First-principles data

RPBE predicts that Mo2Ag2Cu in I4mm has a formation energy of 0.42 eV per atom. DFT-PBEsol gives cubic GeOs in P2$_1$3 a volume of 14.5 Å³ per atom. PET-OMAD-S+D3(BJ) (machine-learned potential) predicts that monoclinic InN$_4$ScY$_2$ in P2/m has a formation energy of -1.52 eV per atom. DFT-PBE gives Sr2MgWO6 in I4/m (-3.6% biaxial strain in the (001) plane, other dimensions held) (remark: doubtful) an electron effective mass of 1.23 electron masses. PET-OMAD-S (machine-learned potential) gives hexagonal C$_2$HfTa in P$\bar{6}$m2 a formation energy of -0.73 eV per atom. DFT-PBE gives Zr2CSi in R-3m (at 2 GPa) (remark: doubtful) a lattice constant a of 3.324 Å and a mean distance from the Zr site to its 3 nearest neighbours of 2.309 Å. DFT-r2SCAN predicts that ilmenite-type MnSnO3 in R-3 has a largest spin moment on one atom of 4.550 μB. HSEsol predicts that orthorhombic CeGd$_3$O$_4$ in Amm2 (at 15 GPa) has a magnetic moment of 3.24 μB per atom. DFT-PBEsol predicts that cubic IrNiSi in F$\bar{4}$3m has a calculated band gap of 0.00 eV. DFT-PBE gives trigonal AsIn$_2$N in P3m1 (+1.5% biaxial strain in the (0001) plane) a lattice constant a of 3.996 Å, a lattice constant c of 19.60 Å, a density of 5.854 g/cm³, a mean distance to the nearest neighbour of 2.345 Å, a shortest distance from In to its first shell of neighbours of 2.167 Å and a longest distance from In to its first shell of neighbours of 2.646 Å. Experiment gives Sm (P63/mmc) a volume of 33.79 Å³/atom (diffraction). DFT-PBEsol gives hexagonal close-packed Sm a volume of 34.4 Å³ per atom. SevenNet-l3i5 (machine-learned potential) gives monoclinic Hg$_4$S$_2$SeTe in Cm a volume of 30.3 Å³ per atom.